Computed values

With r²SCAN, we obtain for the (010) surface plane of PbB2O4 (No. 14) a surface energy σ of 0.40 J/m^2.
Calculations on Ba2MnO3 (Pnma) with r²SCAN+U yield a K_0 of 75 GPa.
With r²SCAN, we obtain for Ti3ZnGa6Al2 (No. 123) a crystal density of 6.23 g/cm³, a formation energy ΔE_cp relative to the most competing phases of 47 meV atom⁻¹, an E_coh per atom of 3.69 eV atom⁻¹ and a density of states at the Fermi energy of 0.42 per eV per atom.
With r²SCAN, we obtain for the (100) surface plane of Mo2P (No. 62) a surface energy σ of 2.21 J/m^2.
With r²SCAN, we obtain for Ca3Pd4Sn13 (No. 223) an average volume per atom of 23.9 Å³ per atom.
With r²SCAN, we obtain for LiMgZnBeScSe5 (Pm) a formation energy from the elements of -1.33 eV atom⁻¹.
With r²SCAN, we obtain for the (10-11) surface of CdAl2O4 (R-3m) a surface energy σ of 0.59 J/m^2.
Calculations on cristobalite-type PON (No. 24) with r²SCAN+rVV10 yield a shear modulus of elasticity of 60 GPa and a Young's modulus of 135 GPa.
Calculations on NaSrZnSiC6 (No. 156) with r²SCAN yield a crystal density of 3.18 g/cm³, a formation energy ΔE_cp relative to the most competing phases of 8 meV atom⁻¹, an E_coh per atom of 5.63 eV atom⁻¹ and a density of states at the Fermi energy of 0.20 per eV per atom.
With r²SCAN, we obtain for ZrCu2Si2 (No. 139) a shear modulus of elasticity of 77 GPa and a Young's modulus of 199 GPa.
In the lab, CuGeO3 (Pmma) shows a volume of 11.98 Å³/atom (diffraction). With r²SCAN+U+rVV10, we obtain for CuGeO3 (No. 12) an average volume per atom of 12.3 Å³ per atom.
With r²SCAN, we obtain for Pt3In5 (C2/m) a shear modulus of elasticity of 35 GPa and a Young's modulus of 96 GPa.
Calculations on Zr2GeO6 (No. 15) with r²SCAN yield a net magnetic moment μ of 0.00 μB per atom.
With r²SCAN+rVV10, we obtain for NaSn2Sb2 (C2/m) a formation energy from the elements of -0.20 eV atom⁻¹.
Calculations on the (110) surface plane of YRu4Ge2 (No. 136) with r²SCAN yield a r2SCAN energy change on adsorption of N2 without dissociation of -0.94 eV.
Calculations on the (0001) surface of CoNi (R-3m) (slab: large) with RPBE yield an energy of oxygen adsorption with the revised Perdew–Burke–Ernzerhof (RPBE) functional of 0.43 eV.
Calculations on the (110) surface plane of Cs12SiTe3F10 (No. 229) with r²SCAN yield an IE (semilocal DFT) of 2.34 eV and a CBM depth below vacuum (semi-local functional) of -0.64 eV.
With r²SCAN+U, we obtain for CuNiMnO4 (P4122) a theoretical min. direct gap of 0.10 eV.
Calculations on NaTa6W7Sb2 (No. 123) with r²SCAN yield an average volume per atom of 18.2 Å³ per atom.
Calculations on Na2Mo3Se4 (No. 2) with r²SCAN yield a crystal density of 5.75 g/cm³, a formation energy ΔE_cp relative to the most competing phases of -5 meV atom⁻¹ and an E_coh per atom of 4.10 eV atom⁻¹.
With r²SCAN, we obtain for the (010) surface plane of GaBAs2 (No. 33) an ionization potential of 5.09 eV.
With r²SCAN+rVV10, we obtain for Rb3As2Br9 (No. 164) a formation energy from the elements of -1.18 eV atom⁻¹.
With r²SCAN, without spin-orbit coupling, over all directions, we obtain for ordered Mg0.9375Zn0.0625S (No. 111) an electron effective mass of 0.28 m_0.
Calculations on the (001) surface plane of Li17Mg18Ni4 (No. 139) with r²SCAN yield a surface energy σ of 0.40 J/m^2.